First-principles data

B₅P₃Sb₂ in R3m, biaxially strained by +1% in the (0001) plane by DFT-r2SCAN -> a 3.456 Å, lattice parameter c 41.88 Å, D_calc 4.490 g/cm^3, mean nearest-neighbor separation 2.031 Å, shortest center-to-vertex distance in the Sb coordination polyhedron 2.168 Å, longest Sb bond length in the first coordination shell 2.293 Å
W₂TiMoTe₈ (tungsten titanium molybdenum telluride) in P6̄m2, -0.75% strain applied along the [112̄0] axis by HISS (remark: doubtful) -> calculated bandgap 0.23 eV
intermetallic La₃ZnIn₂ in P4/mmm by DFT (LDA) -> volume 27.5 Å³ per atom
intermetallic Y₃ScIr₄ in P4/mmm by r2SCAN+SOC -> near-Fermi-level density of states (DOS, window half-width ≈ 0.2 eV) 0.295 states/eV per atom
alpha-quartz SiO2 in P3221, at 1.5 GPa by PET-OMAD-S (machine-learned potential) -> bulk modulus K 37 GPa; vs experiment: SiO2 (quartz, P3121) at ambient pressure: bulk modulus = 37 GPa (adiabatic)
intermetallic HfLiZn in P6̄m2, constrained to the HfCuZn lattice by DFT-PBEsol -> bulk resistivity × MFP, basal plane 12.93 10⁻¹⁶ Ω m², c-axis resistivity–mean free path product 6.636 10⁻¹⁶ Ω m²
B₂NP in Pmc2₁ by r2SCAN+D3(BJ) -> volume 8.6 Å³ per atom
Ag2CdGeSe3Te in Cm, -0.8% biaxial strain in the (010) plane by DFT-r2SCAN -> volume 27.6 Å³ per atom
Y4CuIr3 in Im-3m by DFT (LDA) -> volume 19.0 Å³ per atom
intermetallic CaPt₅ in P6/mmm, constrained to the CePt₅ lattice by DFT-HSE06 -> calculated bandgap 0.00 eV
In₂Sb₂Te₃Se₃ in Pm by rVV10 -> volume 30.7 Å³ per atom
SrZrF6 in Cmme, on the lattice of BaZrF6 by DFT-r2SCAN -> mean nearest-neighbor separation 2.168 Å, mean distance between the strontium site and the 10 closest atoms 2.748 Å
In₃Al₃NP₅ in P3m1 by N12 -> bulk modulus K 86 GPa
intermetallic Hf₂MoIn in P4/mmm by DFT-r2SCAN -> lowest optical-branch frequency at the BZ center (negative for an imaginary mode) 90.92 cm^-1
MgHg2Zn3Se6 in P3m1 by DFT-PBEsol -> heat of formation -0.57 eV/atom
ScGe2InSe5 in P3m1 by rVV10 -> lowest optical-branch frequency at the BZ center (negative for an imaginary mode) 21.31 cm^-1
Li₂TaNbO₄ (lithium tantalum niobium oxide) in P6̄m2, superlattice, 1/1 stacking by DFT-PBEsol -> highest Γ-point phonon frequency of the simulation cell 694.6 cm^-1
Li₂Hg₂PSb in R3m, -1.5% strain applied along the [11̄00] axis by DFT-HSE06 -> near-Fermi-level density of states (DOS, window half-width ≈ 0.2 eV) 0.032 states/eV per atom, ΔE vs. the undeformed cell 0.958 meV atom⁻¹, uniaxial tensile stress (negative in compression) -0.943 GPa
LaZnPN in R3m by DFT-r2SCAN -> volume 19.8 Å³ per atom
intermetallic Mn₂Sn in P4/nmm by DFT-r2SCAN (remark: doubtful) -> heat of formation -0.04 eV/atom
CaMg₂H₆ (calcium magnesium hydride) in P4/mmm by RPA@r2SCAN -> heat of formation -0.39 eV/atom
SrAgO2 in C2/m by DFT-PBEsol -> highest Γ-point phonon frequency of the simulation cell 524.9 cm^-1
cubic BaFeO₃ in Pm3̄m by PET-OMat-S (machine-learned potential) -> lowest optical-branch frequency at the BZ center (negative for an imaginary mode) 166.6 cm^-1
Sc₂GeSb₂Te₇ in P3̄m1, biaxially strained by -1% in the (0001) plane by r2SCAN+rVV10 -> a 4.158 Å, lattice parameter c 24.36 Å, D_calc 5.915 g/cm^3, mean nearest-neighbor separation 2.937 Å, shortest center-to-vertex distance in the Te coordination polyhedron 2.836 Å, longest Te bond length in the first coordination shell 3.145 Å
Sc₃Al₂AgSe₈ (scandium aluminum silver selenide) in R3m by DFT-HSE06 -> calculated minimum direct band gap 1.144 eV
intermetallic PtCuNi₂ in P4/mmm by DFT-PBEsol -> near-Fermi-level density of states (DOS, window half-width ≈ 0.4 eV) 1.400 states/eV per atom, degree of spin polarisation around E_F -27.97 %, highest Γ-point phonon frequency of the simulation cell 281.9 cm^-1, largest local spin magnetic moment μ_spin 0.481 μ_B, ΔE_mix vs. Pm3̄m PtNi₃ and Pm3̄m PtCu₃ 33.34 meV atom⁻¹
TiSi₃C₄ in P4̄m2, at p = 4 GPa by DFT-PBEsol (remark: without LO-TO splitting) -> highest phonon wavenumber at q = 0 (without LO–TO splitting) 870 cm^-1
CuSeO3 in P-1 by CHGNet 0.3.0+D3(BJ) (machine-learned potential) (remark: not the ground state) -> volume 13.7 Å³ per atom; vs experiment: CuSeO3 (P21/c): volume = 13.36 Å³/atom (diffraction)
NaTaO2 in P63/mmc by DFT-PBEsol -> calculated bandgap 1.36 eV
intermetallic Ti₂RhAl₈ in P4/mmm by SevenNet-0 (machine-learned potential) (remark: without LO-TO splitting) -> highest phonon wavenumber at q = 0 (without LO–TO splitting) 299 cm^-1
KSrIrH₆ (potassium strontium iridium hydride) in F4̄3m by DFT-r2SCAN (remark: without LO-TO splitting) -> highest phonon wavenumber at q = 0 (without LO–TO splitting) 2039 cm^-1
In₃GaAl₂N₆ (indium gallium aluminum nitride) in P3m1 by PET-OMAD-S (machine-learned potential) -> bulk modulus K 156 GPa